Al (Fm-3m) by r2SCAN -> phonon-limited resistivity at 300 K 2.1 μΩ cm; vs lab value: resistivity 2.65 μΩ cm (bulk metal)
SrCaS2 (P4/mmm) by PET-OMAD-S (machine-learned potential) -> bulk modulus 56 GPa
NaI (Fm-3m), external pressure of 1.5 GPa by PBE -> volume 32.2 Å³/atom; vs lab value: NaI (Fm-3m) at ambient pressure: volume 33.90 Å³/atom (diffraction)
RbYS2 (R-3m) by LDA -> theoretical band gap 2.00 eV; vs lab value: RbYS2 (R-3m): band gap 4.04 eV (doped, band edge in photoluminescence excitation)